DFT results

formula & symmetry & system & functional & result & experiment \\
\hline
ScHfTi6N8 & Fm-3m & - & r2SCAN & net magnetization 0.0 μB/atom & - \\
(10$\bar{1}$4) rhombohedral lanthanum tungsten nitride surface & - & - & r²SCAN+rVV10 & surface energy per unit area 1.9 J/m^2 & - \\
LaIrAs & I41md & - & PBEsol & compression modulus 128 GPa & - \\
(1 1 4) Al$_2$Pd$_5$Y surface & I4/mmm & - & r²SCAN+rVV10 & work function Φ 4.5 eV & - \\
cubic perovskite URbO$_3$ & - & - & r²SCAN+rVV10 & volume per atom 16 Å3/atom & volume = 16.15 Å³/atom (diffraction) \\
gray arsenic & R$\bar{3}$m & - & Meep, on r²SCAN+rVV10 & WGP extinction ratio at 248 nm 26.8 dB; 248 nm transmittance as a wire-grid polarizer 53 % & - \\
Cu$_3$ErS$_3$ & R$\bar{3}$ & - & r2SCAN & volume per atom 17 Å3/atom & - \\
(1 1 0) ZnPd$_5$Mn$_2$ surface & Cmmm & - & r2SCAN & work function Φ 4.4 eV & - \\
Sc$_4$Ge$_3$O$_{12}$ & P$\bar{1}$ & - & r2SCAN & ΔH$_f$ -2.8 eV atom⁻¹ & - \\
VNiO$_4$ & C2/m & - & Boltzmann equation in r²SCAN & r2SCAN BTE coherent share of κ$_{lat}$ at room temperature 6.30 %; mean fractional phonon linewidth ⟨Γ/ω⟩ at room temperature from r²SCAN 2.7 % & - \\
WKSbO$_6$ & Ima2 & - & at 0 K, r²SCAN+rVV10 & largest linear electro-optic coefficient at constant strain 12.57 pm/V; highest clamped EO figure of merit n³r 90.7 pm/V; clamped (n³r/ε)_max with ε along the field 6.33 pm/V & - \\
(1 3 0) Cd$_2$HgTe$_3$ surface & Imm2 & - & r²SCAN+rVV10 & surface energy per unit area 0.4 J/m^2 & - \\
Al2Te3 & Cc & - & Boltzmann equation in r²SCAN & r2SCAN BTE coherent share of κ$_{lat}$ at room temperature 1.59 %; lattice thermal conductivity anisotropy ratio κ$_{max}$/κ$_{min}$ at room temperature (BTE, r2SCAN) 1.59; lattice thermal conductivity along the least conductive direction at room temperature (BTE, r2SCAN) 2.68 W/m-K; average relative linewidth ⟨Γ/ω⟩ at room temperature from the r2SCAN phonon Boltzmann equation 0.85 %; directionally averaged lattice thermal conductivity κ$_L$ at room temperature from the r2SCAN phonon BTE 3.27 W/m-K & - \\
BaLa2PtO5 & P4/mbm & - & G0W0 with the Bethe-Salpeter equation (from r²SCAN) & lowest direct exciton energy (G0W0+BSE) 3.68 eV; calculated binding energy of the exciton associated with the optical gap 0.56 eV & - \\
Ba2IrGa & R3m & - & r²SCAN+rVV10 & calculated band-gap energy 0.0 eV & - \\
(1 0 $\bar{1}$) simmonsite AlLiNa$_2$F$_6$ surface & - & - & r²SCAN+rVV10 & surface energy per unit area 0.7 J/m^2 & - \\
PaN & Fm-3m & - & r²SCAN, harmonic & min. optical phonon freq. at Γ (DFT-r2SCAN, neg. if imag.) 396 1/cm; ω$_{max}$(Γ) (r2SCAN, no LO-TO splitting) 396 1/cm; minimum r2SCAN phonon frequency at cell-doubling zone-boundary points (negative if imaginary) 114 1/cm; r²SCAN minimum phonon frequency (negative if imaginary, otherwise set to 0) 0 1/cm; highest lattice vibrational frequency from the r2SCAN meta-GGA 449 1/cm; average phonon frequency (r2SCAN) 261 1/cm & - \\
Tl2Cu2SnTe4 & Fmm2 & wavelength: 630, thickness: 500, diameter: 5, bias: 0, gap: HSE06, bands: hse06 & HSE06, with r²SCAN's spin-orbit correction & calculated bandgap of the photodiode absorber 0.84 eV & - \\
Ir$_5$TiSc$_2$B$_2$ & P4/mbm & - & r²SCAN+rVV10 & calculated density 13.78 g/cc; decomposition energy ΔE$_d$ (compound minus competing phases) -27 meV/atom; cohesive energy of the solid 7.36 eV atom⁻¹; DOS at the Fermi level 0.23 per eV per atom & - \\
LuAgRb$_2$F$_6$ & I4/m & - & HSE06, of the electrons alone, at long wavelengths & n$_{max}$ − n$_{min}$ 0.007; optical refractive index 1.462 & - \\
LaSnSbO₆ & #149 & temperature: 300, mass of: Sn, mass: 47.9 & Boltzmann equation in r²SCAN, with Sn's mass set to 47.9 & average lattice thermal conductivity at room temperature (BTE, r2SCAN) with the atomic mass of one element changed 8.20 W/m-K; lattice thermal conductivity along the most conductive direction at room temperature (BTE, r2SCAN, atomic mass of one element changed) 9.06 W/m-K; κ$_{lat}$ along the lowest-conductivity axis (T = 300 K, BTE, r²SCAN, mass of one atomic species changed) 6.46 W/m-K; lattice thermal conductivity anisotropy κ$_{max}$/κ$_{min}$ at room temperature with one element's mass changed (BTE, r2SCAN) 1.40; isotopically pure average lattice thermal conductivity at room temperature (r2SCAN, BTE, one element's mass changed) 8.23 W/m-K; r²SCAN BTE mode-averaged phonon linewidth normalized by frequency at room temperature with mass substitution on one element 1.06 % & - \\
magnesium orthovanadate & Cmce & - & r2SCAN & modulus of rigidity 71 GPa; Young's modulus 177 GPa & - \\
Tl$_4$HgCs & Pmma & - & r2SCAN & calculated density 9.06 g/cc; decomposition energy ΔE$_d$ (compound minus competing phases) 29 meV/atom; cohesive energy of the solid 1.68 eV atom⁻¹; DOS at the Fermi level 0.48 per eV per atom & - \\
ordered Ga$_{0.5}$Al$_{0.5}$As$_{0.5}$P$_{0.5}$ & Cc & - & r2SCAN & modulus of rigidity 50 GPa; Young's modulus 125 GPa & - \\